First-principles data

Q: What does DFT (PBEsol) give for a 2D sheet of CuO (cupric oxide)?
A: The average nearest-neighbour interatomic distance is 1.932 Å, the thickness between the outermost atoms is 2.769 Å, the lattice parameter a is 2.732 Å and the mean Cu-site bond distance (CN = 3) is 1.932 Å.

Task: estimate the DFT (LDA) result for gamma-Cu3Sn in #225 (at 3 GPa).
Answer: calculated electronic band gap 0.0 eV
In experiments on Cu3Sn (phase not stated) at ambient pressure, the band gap is 0 eV (a metal, no gap).

Task: estimate the SevenNet-0+D3(BJ) (machine-learned potential) result for ZnTaSbO6 in F-43m.
Answer: lowest zone-center optical phonon frequency (negative if imaginary) -278.5 cm⁻¹

Q: What does DFT (r2SCAN) give for Mn2SeSO8 in Amm2?
A: The calculated electronic band gap is 1.8 eV.

Task: estimate the DFT (PBEsol) result for CoNi3Si8 in Pmmm (+1.5% biaxial strain in the (001) plane).
Answer: density of states within about 0.4 eV of the Fermi energy 0.213 states/eV per atom, E(ε) − E(0) 5.723 meV/atom and mean in-plane normal stress in the tension-positive convention 4.664 GPa

Q: What does DFT (PBE) give for MgZn3O4 in Cm (+1% uniaxial strain along [001])?
A: The electron effective mass is 0.21 m_e.

Q: What does DFT (r2SCAN) give for GeSi3C4 in Pmm2 (at 2 GPa)?
A: The calculated electronic band gap is 0.0 eV.

Task: estimate the DFT (PBE) result for BaSrTi2O6 (BST50) in #225 (biaxial ε∥ = +0.5%, (110) plane).
Answer: calculated minimum direct band gap 1.713 eV
In experiments on BaSrTi2O6 (alloy, Pm-3m), the smallest direct gap is 3.96 eV (film, optical transmittance).

Q: What does DFT (PBE) give for Mg3ZnF8 in #12?
A: The formation energy is -3.2 eV per atom.

Q: What does PBE+U give for CsMnF5 in Pmc21?
A: The formation energy is -2.8 eV per atom.

Q: What does PBE+rVV10L give for ilmenite-type magnesium titanate (at 3 GPa)?
A: The calculated electronic band gap is 3.6 eV.
Experimentally, MgTiO3 (R-3) at ambient pressure has a band gap of 3.7 eV (298 K).

Q: What does DFT (PBEsol) give for SbGaS2Te in #44?
A: The mean atomic volume is 29 Å3/atom.